{"formula": "K2 Li1 P1", "sg": "R3m, #160", "xc": "WC", "average volume per atom [Å^3/atom]": 31.5}
{"formula": "Au1 Ti1 Zr2", "sg": "P4/mmm, #123", "xc": "r2SCAN", "average volume per atom [Å^3/atom]": 20.0}
{"formula": "ordered SrSi1.5Ge0.5", "sg": "Pmm2, #25", "xc": "HSE06", "average volume per atom [Å^3/atom]": 24.7}
{"formula": "AgInSnTeSe3", "sg": "P1", "xc": "HSE06", "average volume per atom [Å^3/atom]": 30.7}
{"formula": "Al3 Lu1 Pt2", "sg": "P6/mmm, #191", "xc": "PET-OMAD-S (machine-learned potential)", "average volume per atom [Å^3/atom]": 16.9}
{"formula": "B1 Y2", "sg": "R-3m, #166", "xc": "r2SCAN", "average volume per atom [Å^3/atom]": 26.6}
{"formula": "Ag5 In1", "sg": "P-6m2, #187", "xc": "PBEsol", "average volume per atom [Å^3/atom]": 17.7}
{"formula": "yuanjiangite (AuSn)", "case": "under uniaxial strain of +1% in the [11-20] direction", "xc": "PBEsol", "remark": "doubtful: the k-mesh, or the interpolation on it, may be too coarse", "average volume per atom [Å^3/atom]": 22.6, "experiment": "unstrained AuSn (P63/mmc): volume 22.35 Å³/atom (diffraction)"}
{"formula": "Be2Si", "sg": "Fm-3m", "xc": "PET-OMAD-S (machine-learned potential)", "average volume per atom [Å^3/atom]": 12.1}
{"formula": "Cu2 S3 Te1 V1", "sg": "Cm, #8", "xc": "r2SCAN+D3(BJ)", "average volume per atom [Å^3/atom]": 21.8}
{"formula": "ordered Mg0.8Zn0.2Se", "sg": "R3m, #160", "case": "under 1.5 GPa pressure", "xc": "HISS", "average volume per atom [Å^3/atom]": 24.8}
{"formula": "Ge1 Pt1 Te1", "sg": "P2_13, #198", "xc": "PET-MAD-S 1.6 (machine-learned potential)", "average volume per atom [Å^3/atom]": 20.8}